rhombohedral thorium nitride fluoride in R-3m, no. 166, biaxial ε_∥ = +0.75%, (0001) plane
functional: r2SCAN meta-GGA
remark: without LO-TO splitting
highest-frequency Γ mode without LO–TO splitting: 563 cm-1

tetragonal RhPd3 in I4/mmm, no. 139, using the RhCu3 cell parameters
functional: DFT (PBEsol)
remark: doubtful
orientationally averaged unscreened plasma frequency: 7.172 eV
free-carrier plasma energy in the ab plane: 7.567 eV
Drude plasma frequency for light polarized along c: 6.308 eV

tetragonal Mg3PtZn2 in P4/mmm, no. 123, using the Mg3PtAu2 cell parameters
functional: r2SCAN meta-GGA
mean NN distance: 2.777 Å
mean distance between the zinc site and the 14 closest atoms: 3.010 Å

tetragonal MoRh2Al in P4/mmm, no. 123
functional: OFR2
enthalpy of formation: -0.61 eV per atom

tetragonal KNaMg2Bi2 in P4mm, no. 99
functional: DFT (PBEsol)
theoretical smallest direct gap: 0.217 eV

tetragonal YNbGe in P4/nmm, no. 129
functional: r2SCAN meta-GGA
electronic density of states near the Fermi level (within about 0.2 eV): 1.015 states/eV per atom
orientationally averaged unscreened plasma frequency: 3.285 eV
free-carrier plasma energy in the ab plane: 3.374 eV
Drude plasma frequency for light polarized along c: 3.100 eV
ρ_0λ averaged over transport directions: 12.12 10⁻¹⁶ Ω m²
resistivity–mean free path product in the basal plane: 12.37 10⁻¹⁶ Ω m²

BaAu2 in P6/mmm
functional: SCAN
remark: doubtful
electronic density of states near the Fermi level (within about 0.2 eV): 0.338 states/eV per atom
average band velocity magnitude at E_F: 6.056 10⁵ m/s

orthorhombic Ta3MoSiP3 in Amm2, no. 38
functional: r²SCAN+D3(BJ)-ATM
volume per atom: 15.5 Å3/atom

rhombohedral AsScSeTe2 in R-3m, no. 166
functional: DD-RSH-CAM+SOC
theoretical VBM–CBM gap: 0.28 eV

Th2N2BrCl in P4mm
functional: DFT (PBEsol)
volume per atom: 19.7 Å3/atom

monoclinic Sr2CaPbTe4 in P2/m, no. 10
functional: DFT (PBEsol)
lowest zone-centre optic mode frequency (negative when imaginary): 39.40 cm-1

orthorhombic Ti3Ru in Immm, no. 71, biaxial ε_∥ = -2%, (001) plane
functional: r²SCAN+SOC
electronic density of states near the Fermi level (within about 0.2 eV): 1.012 states/eV per atom
average band velocity magnitude at E_F: 2.745 10⁵ m/s

MgZn4Se3Te2 in Cm
functional: PET-MAD-S 1.6 (machine-learned potential)
Hill shear modulus: 24.37 GPa
Young's modulus (Voigt–Reuss–Hill average): 63.10 GPa
Voigt-Reuss-Hill Poisson ratio ν_VRH: 0.295
longitudinal sound velocity v_l (polycrystalline): 4.083 km/s
transverse wave speed c_T in a polycrystalline solid: 2.202 km/s
Debye temperature from elastic constants: 248.0 K

In7P2As2Sb3 in I-4m2
functional: DFT (PBEsol)
remark: doubtful
κ_ph(300 K) perpendicular to the c axis: 9.095 W/m-K

alpha-Sr2VO4 in I4/mmm, +3% biaxial strain in the (001) plane
functional: r²SCAN+rVV10
electronic density of states near the Fermi level (within about 0.2 eV): 0.467 states/eV per atom
spin polarization ratio near the Fermi energy: 99.85 %
highest spin moment of any atom: 0.993 μB

tetragonal BaCaAg2Te2F2 in P4mm, no. 99, under an applied pressure of 3 GPa
functional: DFT (PBEsol)
remark: without LO-TO splitting
highest-frequency Γ mode without LO–TO splitting: 267 cm-1

tetragonal BaIrRhC2 in I-4m2, no. 119
functional: LAK
theoretical VBM–CBM gap: 0.00 eV

VZn2 in P6/mmm
functional: DFT (PBEsol)
remark: not the ground state; doubtful
ρ_0λ averaged over transport directions: 19.18 10⁻¹⁶ Ω m²
resistivity–mean free path product in the basal plane: 44.76 10⁻¹⁶ Ω m²
ρλ product along [001]: 8.952 10⁻¹⁶ Ω m²
Voigt-Reuss-Hill Poisson ratio ν_VRH: 0.229
longitudinal sound velocity v_l (polycrystalline): 5.990 km/s
transverse wave speed c_T in a polycrystalline solid: 3.552 km/s

orthorhombic VAg2 in Cmcm, no. 63
functional: r2SCAN meta-GGA
remark: not the ground state; doubtful
Hill shear modulus: 36.85 GPa
Young's modulus (Voigt–Reuss–Hill average): 97.69 GPa
Voigt-Reuss-Hill Poisson ratio ν_VRH: 0.326
longitudinal sound velocity v_l (polycrystalline): 4.023 km/s
transverse wave speed c_T in a polycrystalline solid: 2.046 km/s
Debye temperature from elastic constants: 266.7 K

27R-carborundum, uniaxially strained by +1.5% along [1-100]
functional: DFT (PBEsol)
volume per atom: 10.4 Å3/atom
lab value: unstrained SiC (27-layer polytype, R3m): volume 10.34 Å³/atom (diffraction)

trigonal IrAg2CuAl4 in P3m1, no. 156, uniaxially strained by -0.8% along [11-20]
functional: r2SCAN meta-GGA
volume per atom: 15.7 Å3/atom

LiAgGa2S4 in I-4
functional: r2SCAN meta-GGA
static ε_r: 8.1

Ni2SnSb in P-6m2, +1.2% biaxial strain in the (0001) plane
functional: DFT (PBEsol)
resistivity–mean free path product in the basal plane: 7.813 10⁻¹⁶ Ω m²
ρλ product along [001]: 17.44 10⁻¹⁶ Ω m²
ΔE vs. the undeformed cell: 2.903 meV atom⁻¹
mean biaxial stress (tension positive): 2.531 GPa

indium monophosphide
functional: HSE06 hybrid DFT
theoretical VBM–CBM gap: 1.42 eV
lab value: band gap 1.3 eV (300 K)